DFT results

GeSi<sub>2</sub>Sn<sub>3</sub> in C222<sub>1</sub>, no. 20 was studied in DFT-r2SCAN, where its theoretical energy gap equals 0.54 eV.
GdNiMg4Ge2 in R-3m, No. 166 was studied in DFT-PBEsol, where its ΔE<sub>f</sub> equals -0.24 eV per atom.
Cu<sub>8</sub>Ga in I4/mmm, no. 139 (uniaxial [001] strain of -1%) was studied in GFN1-xTB (tight binding), where its total energy per atom referenced to zero strain equals 0.217 meV atom⁻¹ and its uniaxial stress (+ tensile, − compressive) equals -0.296 GPa.
Within PBEsol+D3, BrIK<sub>2</sub> in P4/mmm, no. 123 is found to have a lowest zone-centre optic mode frequency (negative when imaginary) of 33.83 1/cm.
Within r2SCAN+D3(BJ), CaClI in C2/m, no. 12 is found to have a bulk modulus K of 15 GPa.
Ca2IrZnC in P4/mmm was studied in PET-OMat-S (machine-learned potential), where its bulk modulus K equals 73 GPa.
Within DFT-HSE06, Pt<sub>3</sub>S<sub>4</sub> in C2/m, no. 12 is found to have a theoretical energy gap of 0.00 eV.
Within vdW-DF-C09, Pd<sub>3</sub>Sc<sub>2</sub>Y in P4/mmm, no. 123 (ε<sub>biax</sub> = +1.6% in the (001) plane, all other strains zero) is found to have a N(E) within ~0.2 eV of E<sub>F</sub> of 0.701 states/eV per atom.
zinc-blende GeSi (uniaxial [001] strain of -2.4%) was studied in DFT-PBEsol (remark: doubtful: the gap is so narrow that the bands may be crossed or inverted), where its theoretical lowest direct band-gap energy E<sub>dir</sub> equals 1.570 eV.
Within DFT-PBEsol, AlRu<sub>2</sub>Y<sub>3</sub> in P4/mmm, no. 123 (lattice fixed to that of Y<sub>3</sub>Ru<sub>2</sub>In) is found to have a second-order elastic constant C<sub>33</sub> of 95.97 GPa, a second-order elastic constant C<sub>44</sub> of 38.65 GPa, a Hill-averaged Poisson ratio of 0.289, a polycrystalline longitudinal sound velocity of 4.525 km s⁻¹, a transverse acoustic velocity v<sub>T</sub> in polycrystalline form of 2.467 km s⁻¹ and an elastic Debye temperature θ<sub>D</sub> of 295.9 K.
Within MACE-MPA-0 (machine-learned potential), RuBi2AlO6 in R-3, No. 148 is found to have a lowest zone-centre optic mode frequency (negative when imaginary) of 87.33 1/cm.
AlF<sub>6</sub>Rb<sub>2</sub> in P-3m1, no. 164 (15 GPa) was studied in DFT-PBEsol, where its second-order elastic constant C<sub>33</sub> equals 134.8 GPa, its second-order elastic constant C<sub>44</sub> equals 18.85 GPa, its Hill-averaged Poisson ratio equals 0.394, its polycrystalline longitudinal sound velocity equals 5.248 km s⁻¹, its transverse acoustic velocity v<sub>T</sub> in polycrystalline form equals 2.194 km s⁻¹ and its elastic Debye temperature θ<sub>D</sub> equals 323.8 K.
Ba<sub>2</sub>CdMg<sub>4</sub>Ni<sub>2</sub>Zn in P4mm, no. 99 was studied in DFT-HSE06 (remark: doubtful), where its N(E) within ~0.4 eV of E<sub>F</sub> equals 0.530 states/eV per atom.
indium(III) antimonide (InSb) in Cmcm, no. 63 (4 GPa) was studied in DFT-r2SCAN, where its lattice parameter a equals 5.953 Å, its b equals 6.152 Å, its c-axis length equals 17.15 Å, its mass density equals 7.505 g/cm³, its mean nearest-neighbour distance equals 2.953 Å and its shortest Sb nearest-neighbour distance equals 2.916 Å. As measured, InSb (F-43m) at ambient pressure has a density of 5.78 g/cm³ (300 K).
Within PET-OMAD-S+D3(BJ) (machine-learned potential), NaAuCl4 in P21/c is found to have a volume of 23.0 Å³ per atom. Experiment gives NaAuCl4 (P21/c) a volume of 26.29 Å³/atom (diffraction).
Within DFT-r2SCAN, Sn<sub>3</sub>Te<sub>5</sub>Zn<sub>2</sub> in R-3m, no. 166 is found to have a mass density of 6.554 g/cm³, a mean nearest-neighbour distance of 3.037 Å, a lattice parameter a of 4.308 Å, a c-axis length of 53.20 Å and a ⟨d<sub>NN</sub>⟩ (Sn site, 6-fold coordination) of 3.137 Å.
Within BEEF-vdW, Au2Sn2Te3 in Cmce (remark: doubtful: it includes the strain energy of another functional's geometry) is found to have a ΔE<sub>f</sub> of -0.10 eV per atom.
Within DFT-r2SCAN, Ir4CoAl5 in P4/mmm (+2.4% biaxial strain in the (001) plane, other dimensions held) is found to have a mean nearest-neighbour distance of 2.592 Å, a shortest Ir nearest-neighbour distance of 2.613 Å and a longest Ir bond length in the first coordination shell of 3.041 Å.
Within DFT-PBEsol, O<sub>4</sub>Pb<sub>2</sub>V in I4/mmm, no. 139 is found to have a N(E) within ~0.2 eV of E<sub>F</sub> of 0.311 states/eV per atom, a spin polarization near E<sub>F</sub> of 85.42 % and a largest local spin magnetic moment μ<sub>spin</sub> of 0.692 μ_B.
Within r2SCAN+D3(BJ), C<sub>6</sub>H<sub>6</sub>S<sub>6</sub> in P2<sub>1</sub>/c, no. 14 is found to have an electron effective mass m* of 1.50 m_0.
gadolinium trihydride (GdH<sub>3</sub>) in P6<sub>3</sub>/mmc, no. 194 (ε<sub>biax</sub> = -1% in the (0001) plane) was studied in DFT-HSE06, where its magnetic moment equals 1.75 Bohr magnetons per atom.
GaMg<sub>3</sub>Y<sub>4</sub> in P4/mmm, no. 123 was studied in PET-OMat-S (machine-learned potential), where its ΔE<sub>f</sub> equals -0.24 eV per atom.
Within DFT-HSE06, BiVCl6 in R-3 (-2% uniaxial strain along [0001]) is found to have a magnetic moment of 0.25 Bohr magnetons per atom.
Ir<sub>8</sub>W in I4/mmm, no. 139 was studied in DFT-r2SCAN, where its ΔE<sub>f</sub> equals -0.16 eV per atom.